Simulation summary

Fe4O3S3 (R32), at a pressure of 5 GPa | TPSS (remark: not the ground state) | density of states within about 0.2 eV of the Fermi level 0.650 states/eV per atom | spin polarisation near the Fermi level -99.12 % | largest spin moment on one atom 1.109 μB
TiSi2O6 (C222) | PBEsol (remark: doubtful) | electron effective mass 3.17 electron masses
TiSSe, freestanding sheet | PBEsol | hole mass (harmonic mean over directions) 0.351 m_e
Ga3P2As (P3m1), keeping the In3P2As lattice | r2SCAN | theoretical band gap 0.0 eV
BiGaN2 (P3m1) | PBE | lowest optical phonon at the zone centre (negative if imaginary) 62.82 cm⁻¹
kagome LuMn6Sn6 (P6/mmm), +2% biaxial strain in the (0001) plane | PBE | density of states within about 0.4 eV of the Fermi level 0.603 states/eV per atom | spin polarisation near the Fermi level -17.33 % | largest spin moment on one atom 2.286 μB | energy relative to the unstrained cell 10.79 meV/atom | mean in-plane stress, positive in tension 4.813 GPa; vs measured: unstrained LuMn6Sn6 (P6/mmm): ordered moment = 2.14 μB (for Mn, 2 K, neutron diffraction)
3R-molybdenum diselenide, ε_biax = +0.5% in the (0001) plane | rev-vdW-DF2 | strain normal to the (0001) plane -0.341 %
Zr4HfCN4 (R3m) | PBE (remark: doubtful: it includes the strain energy of another functional's geometry) | formation energy -1.7 eV per atom
AgMgHBr2 (Pmmm) | PBE | hole mass (harmonic mean over directions) 0.924 m_e
CoAu3AgCd3 (P4mm) | PBE | density of states within about 0.2 eV of the Fermi level 0.557 states/eV per atom | spin polarisation near the Fermi level -47.58 % | largest spin moment on one atom 1.510 μB
ordered In0.5GaAl0.5O3 (R3), ε_biax = -0.5% in the (0001) plane | PBE | volume 10 Å³ per atom
ordered InSb0.75P0.25 (P-43m) | MACE-MPA-0+D3(BJ) (machine-learned potential) | lowest optical phonon at the zone centre (negative if imaginary) 38.73 cm⁻¹
Pb3SnSTe3 (P4/mmm), +1% biaxial strain in the (001) plane | r2SCAN | theoretical band gap 0.0 eV
ScAsSe2Te, sheet, on the lattice of ScSbSe2Te | revPBE (remark: doubtful) | electron affinity 4.6 eV
Ca4PBiO (I4mm) | HSE06@PBE | theoretical band gap 1.9 eV
Rh2Ni3Al10 (P4/mmm), +4.5% biaxial strain in the (001) plane | PET-OMat-S (machine-learned potential) | volume 17 Å³ per atom
B2 NiGa (Pm-3m), -2% biaxial strain in the (110) plane | SevenNet-0 (machine-learned potential) | energy relative to the unstrained cell 5.901 meV/atom | mean in-plane stress, positive in tension -4.097 GPa
TlAlZr2O6 (Amm2) | PBEsol (remark: doubtful) | hole mass (harmonic mean over directions) 1.143 m_e
RuAl2 (Pmmn) | PBE | density of states within about 0.4 eV of the Fermi level 0.407 states/eV per atom | Drude plasma energy (mean over directions) 5.765 eV | resistivity times mean free path, ρλ (mean over directions) 11.09 10⁻¹⁶ Ω m²
Mg2SO (P4/mmm), ε_biax = +0.5% in the (001) plane | BLYP | energy relative to the unstrained cell 0.422 meV/atom | mean in-plane stress, positive in tension 0.918 GPa
TiCo (R-3m) | revTPSS | theoretical band gap 0.0 eV; vs measured: TiCo (Pm-3m): band gap = 0 eV (a metal, no gap)
Ir3PtNiSi5 (P4mm) | PBEsol | density of states within about 0.2 eV of the Fermi level 0.528 states/eV per atom
Rb2CuSbCl6 (P-3m1) | PBEsol | formation energy -1.3 eV per atom
bcc indium | LDA (VWN) (remark: doubtful: it includes the strain energy of another functional's geometry) | energy relative to the Pm-3m structure -60.72 meV/atom
BaSrTi2O6 (Fm-3m), +0.75% uniaxial strain along [111] | PBEsol (remark: doubtful) | hole mass (harmonic mean over directions) 1.131 m_e
Fe4Co5Ni (P4/mmm) | r2SCAN | formation energy -0.2 eV per atom
tetragonal BaNi2As2 (I4/mmm) | PBE | volume 20 Å³ per atom
SnPbSi2Ge4 (I-4), +2% biaxial strain in (001), no Poisson relaxation | PBE | energy relative to the unstrained cell 7.645 meV/atom | mean in-plane stress, positive in tension 2.323 GPa
ordered W0.75Mo0.25S0.75Se1.25 (P3m1), under uniaxial strain of -1% in the [11-20] direction | GFN1-xTB (tight binding) | volume 18 Å³ per atom
Fe2CoNiB4 (Pm), ε_biax = -0.5% in the (100) plane | PBEsol | density of states within about 0.2 eV of the Fermi level 0.508 states/eV per atom | spin polarisation near the Fermi level -58.76 % | largest spin moment on one atom 0.695 μB | energy relative to the unstrained cell 0.574 meV/atom | mean in-plane stress, positive in tension -2.599 GPa
Y2Sc2GaN5 (C2/m) | PET-OMAD-S (machine-learned potential) | lowest optical phonon at the zone centre (negative if imaginary) -85.47 cm⁻¹
H12CuSnN2O6 (P-1), ε_biax = -1.5% in the (100) plane | PBEsol+D3(BJ) | magnetic moment 0.0 μB per atom